Sc$_{5}$Ge$_{3}$ in P6$_{3}$/mcm
functional: LDA
ΔE$_{f}$: -0.93 eV atom⁻¹

Cu2ZnSiS4 in Pmn21
functional: HSE06
ΔE$_{f}$: -0.70 eV atom⁻¹

SrAuSi3 in I4mm
functional: revPBE+D3
ΔE$_{f}$: -0.44 eV atom⁻¹

KOH in P2$_{1}$/c
functional: BEEF-vdW, with its ensemble's spread
ΔE$_{f}$: -1.34 eV atom⁻¹
expt.: KOH (monoclinic, P21/m): formation enthalpy = -424.7 kJ/mol (298.15 K)

NaBa$_{2}$Cu$_{3}$S$_{5}$ in C2/m
functional: r2SCANh
ΔE$_{f}$: -1.25 eV atom⁻¹

Tl$_{3}$PS$_{4}$ in Pnma
functional: optB86b-vdW
ΔE$_{f}$: -0.45 eV atom⁻¹

B35 FeGe
functional: vdW-DF3-opt2
ΔE$_{f}$: -0.13 eV atom⁻¹

perovskite KNiF$_{3}$ in Pm-3m
functional: rev-vdW-DF2
ΔE$_{f}$: -2.31 eV atom⁻¹

Tl$_{2}$Cd$_{2}$(SO$_{4}$)$_{3}$ in P2$_{1}$3
functional: PBE
ΔE$_{f}$: -1.32 eV atom⁻¹

eulytine (Bi$_{4}$Si$_{3}$O$_{12}$)
functional: BEEF-vdW
ΔE$_{f}$: -2.03 eV atom⁻¹

barringerite (Fe$_{2}$P)
functional: AM05
ΔE$_{f}$: -0.57 eV atom⁻¹
expt.: formation enthalpy = -163 kJ/mol (298 K)

Cs2Hg6S7 in P42nm
functional: LDA
ΔE$_{f}$: -0.48 eV atom⁻¹

K2SiO3 in P21/c
functional: r2SCAN+rVV10
ΔE$_{f}$: -2.57 eV atom⁻¹
expt.: K2SiO3 (phase not stated): formation enthalpy = -372.5 kcal/mol (298 K)

β-PbO$_{2}$ in P4$_{2}$/mnm
functional: PBE
ΔE$_{f}$: -0.79 eV atom⁻¹
expt.: formation enthalpy = -276.6 kJ/mol (β, tetragonal, 298 K)

rock-salt LiCl in Fm-3m
functional: r2SCANh
ΔE$_{f}$: -2.09 eV atom⁻¹
expt.: formation enthalpy = -408.8 kJ/mol, or -2.118 eV/atom (cubic, 298 K)

YRh2 in Fd-3m
functional: PBE
ΔE$_{f}$: -0.73 eV atom⁻¹
expt.: formation enthalpy = -196 kJ/mol (by direct-synthesis calorimetry)

MnNi in P4/mmm
functional: LDA
ΔE$_{f}$: -0.03 eV atom⁻¹

mixed-valence perovskite AuBr$_3$Cs
functional: r2SCAN+rVV10, corrected for spin-orbit coupling
ΔE$_{f}$: -1.02 eV atom⁻¹

Y$_{5}$Sn$_{3}$ in P6$_{3}$/mcm
functional: PBEsol
ΔE$_{f}$: -0.82 eV atom⁻¹
expt.: formation enthalpy = -582.4 kJ/mol (calorimetry)

L21 Ni$_{2}$ZrAl
functional: BEEF-vdW
ΔE$_{f}$: -0.62 eV atom⁻¹

normal spinel MgAl$_{2}$O$_{4}$
functional: r2SCAN0
ΔE$_{f}$: -3.33 eV atom⁻¹
expt.: formation enthalpy = -2299.9 kJ/mol (spinel)

K2AgIn3Se6 in C2/c
functional: revPBE+D3
ΔE$_{f}$: -0.71 eV atom⁻¹

Pd$_{3}$Si in Pnma
functional: rev-vdW-DF2
ΔE$_{f}$: -0.59 eV atom⁻¹
expt.: formation enthalpy = -253 kJ/mol (298 K)

K$_{3}$Nb$_{2}$AsSe$_{11}$ in Cc
functional: vdW-DF2
ΔE$_{f}$: -0.76 eV atom⁻¹